How well do first-principles methods describe CaC2 (P-1)?

Volume
- calculated, PET-OMAD-S (machine-learned potential): 15.49 Å³/atom
- calculated, DFT-LDA: 14.78 Å³/atom
- calculated, DFT (PBEsol): 15.4 Å³/atom
- calculated, r2SCAN+rVV10: 15.81 Å³/atom
- calculated, WC: 15.59 Å³/atom
- measured: 16.32 Å³/atom (diffraction)